Simulation summary

## Al2SiTe [C2/m]
an independent-particle absorption spectrum (r²SCAN+rVV10, shifted to HSE06's gap) results
calculated energy of the absorption threshold above the fundamental gap: 1.28 eV
optical anisotropy Δn (589 nm): 0.269
refractive index at a wavelength of 589 nm: 3.80

## Sb3Te6Y [P2_1/m]
an independent-particle absorption spectrum (r²SCAN+D4, shifted to HSE06's gap) results
calculated energy of the absorption threshold above the fundamental gap: 0.22 eV
optical anisotropy Δn (589 nm): 0.567
refractive index at a wavelength of 589 nm: 4.94

## InGaS3 [P61]
an independent-particle absorption spectrum (r²SCAN+rVV10, shifted to HSE06's gap) results
calculated energy of the absorption threshold above the fundamental gap: 0.13 eV
optical anisotropy Δn (589 nm): 0.029
refractive index at a wavelength of 589 nm: 2.50

## Hf3O8Sr2 [C2/m], gap: HSE06, wavelength: 589, thickness: 500
an independent-particle absorption spectrum (r²SCAN, shifted to HSE06's gap) results
calculated energy of the absorption threshold above the fundamental gap: 0.27 eV
refractive index at a wavelength of 589 nm: 1.89
optical anisotropy Δn (589 nm): 0.080

## Cu3TaTeSe2S [Cm]
an independent-particle absorption spectrum (r²SCAN+rVV10, shifted to HSE06's gap) results
calculated energy of the absorption threshold above the fundamental gap: 0.63 eV
optical anisotropy Δn (589 nm): 0.156
refractive index at a wavelength of 589 nm: 3.01

## Cd3STe2 [P3m1]
an independent-particle absorption spectrum (r²SCAN, shifted to HSE06's gap) results
calculated energy of the absorption threshold above the fundamental gap: 0.09 eV
optical anisotropy Δn (589 nm): 0.119
refractive index at a wavelength of 589 nm: 2.75

## Hf7O16Zr [P1], gap: HSE06, wavelength: 532, thickness: 500
an independent-particle absorption spectrum (r²SCAN, shifted to HSE06's gap) results
calculated energy of the absorption threshold above the fundamental gap: 0.30 eV
refractive index at a wavelength of 532 nm: 2.14
optical anisotropy Δn (532 nm): 0.055

## BaF4OTi [Pbcm], gap: HSE06, wavelength: 589, thickness: 500
an independent-particle absorption spectrum (r²SCAN, shifted to HSE06's gap) results
calculated energy of the absorption threshold above the fundamental gap: 0.00 eV
refractive index at a wavelength of 589 nm: 1.74
optical anisotropy Δn (589 nm): 0.124

## Cu2Se3Si [Cc], gap: own, wavelength: 589, thickness: 500
DFT (r2SCAN) results
calculated energy of the absorption threshold above the fundamental gap: 0.10 eV
calculated Kane energy parameter of the lowest vertical band-to-band transition: 1.85 eV
refractive index at a wavelength of 589 nm: 3.48
optical anisotropy Δn (589 nm): 0.374

## Cs2P2S6 [Immm]
an independent-particle absorption spectrum (r²SCAN, shifted to HSE06's gap) results
calculated energy of the absorption threshold above the fundamental gap: 0.23 eV
optical anisotropy Δn (589 nm): 0.230
refractive index at a wavelength of 589 nm: 2.12

## B2O6PbTi [R-3]
an independent-particle absorption spectrum (r²SCAN, shifted to HSE06's gap) results
calculated energy of the absorption threshold above the fundamental gap: 0.19 eV
optical anisotropy Δn (589 nm): 0.076
refractive index at a wavelength of 589 nm: 2.13

## CdGeO3 ilmenite [R-3]
an independent-particle absorption spectrum (r²SCAN, shifted to HSE06's gap) results
calculated energy of the absorption threshold above the fundamental gap: 0.30 eV
optical anisotropy Δn (589 nm): 0.022
refractive index at a wavelength of 589 nm: 2.01

## AlInSe3 [P6_1]
an independent-particle absorption spectrum (r²SCAN+rVV10, shifted to HSE06's gap) results
calculated energy of the absorption threshold above the fundamental gap: 0.19 eV
optical anisotropy Δn (589 nm): 0.029
refractive index at a wavelength of 589 nm: 2.71

## BaY2O4 (barium yttrium oxide) [Pnma], gap: HSE06, wavelength: 589, thickness: 500
an independent-particle absorption spectrum (r²SCAN, shifted to HSE06's gap) results
calculated energy of the absorption threshold above the fundamental gap: 0.59 eV
refractive index at a wavelength of 589 nm: 1.98
optical anisotropy Δn (589 nm): 0.025

## O4S3Y4 [Amm2]
an independent-particle absorption spectrum (r²SCAN, shifted to HSE06's gap) results
calculated energy of the absorption threshold above the fundamental gap: 0.66 eV
optical anisotropy Δn (589 nm): 0.600
refractive index at a wavelength of 589 nm: 2.40

## MgCdTe2 [P-4m2]
an independent-particle absorption spectrum (r²SCAN+rVV10, shifted to HSE06's gap) results
calculated energy of the absorption threshold above the fundamental gap: 0.04 eV
optical anisotropy Δn (589 nm): 0.008
refractive index at a wavelength of 589 nm: 2.69

## Sb2TeSe2 [R3m]
an independent-particle absorption spectrum (r²SCAN, shifted to HSE06's gap) results
calculated energy of the absorption threshold above the fundamental gap: 0.02 eV
optical anisotropy Δn (589 nm): 2.354
refractive index at a wavelength of 589 nm: 5.31

## chalcopyrite silver thioaluminate
an independent-particle absorption spectrum (r²SCAN+rVV10, shifted to HSE06's gap) results
calculated energy of the absorption threshold above the fundamental gap: 0.18 eV
optical anisotropy Δn (589 nm): 0.066
refractive index at a wavelength of 589 nm: 2.37
experiment: refractive index 2.3 (chalcopyrite)

## orthorhombic indium(III) tungstate
an independent-particle absorption spectrum (r²SCAN, shifted to HSE06's gap) results
calculated energy of the absorption threshold above the fundamental gap: 0.10 eV
optical anisotropy Δn (589 nm): 0.007
refractive index at a wavelength of 589 nm: 1.77

## Ge4S3Te [P-1], gap: HSE06, wavelength: 589, thickness: 500
an independent-particle absorption spectrum (r²SCAN+rVV10, shifted to HSE06's gap) results
calculated energy of the absorption threshold above the fundamental gap: 0.13 eV
refractive index at a wavelength of 589 nm: 4.59
optical anisotropy Δn (589 nm): 0.516

## Hg2WO4 (mercury(I) tungstate) [C2/c]
an independent-particle absorption spectrum (r²SCAN, shifted to HSE06's gap) results
calculated energy of the absorption threshold above the fundamental gap: 0.16 eV
optical anisotropy Δn (589 nm): 0.538
refractive index at a wavelength of 589 nm: 2.47

## Cd3O4Sr [Cmmm], gap: G0W0, wavelength: 589, thickness: 500
an independent-particle absorption spectrum (r²SCAN, shifted to G0W0's gap) results
calculated energy of the absorption threshold above the fundamental gap: 0.81 eV
refractive index at a wavelength of 589 nm: 2.32
optical anisotropy Δn (589 nm): 0.011

## cristobalite-type boron orthophosphate [I-4], gap: HSE06, wavelength: 589, thickness: 500
an independent-particle absorption spectrum (r²SCAN, shifted to HSE06's gap) results
calculated energy of the absorption threshold above the fundamental gap: 0.98 eV
refractive index at a wavelength of 589 nm: 1.59
optical anisotropy Δn (589 nm): 0.013
experiment: refractive index 1.597 (high-cristobalite type, at 589 nm, mean index), size of the birefringence 0.0052 (at 1014 nm)

## chalcopyrite ZnSiAs2 [I-42d], gap: HSE06, wavelength: 589, thickness: 500
an independent-particle absorption spectrum (r²SCAN, shifted to HSE06's gap) results
calculated energy of the absorption threshold above the fundamental gap: 0.58 eV
refractive index at a wavelength of 589 nm: 3.69
optical anisotropy Δn (589 nm): 0.081
experiment: refractive index 3.1 (experimental value quoted from a compilation)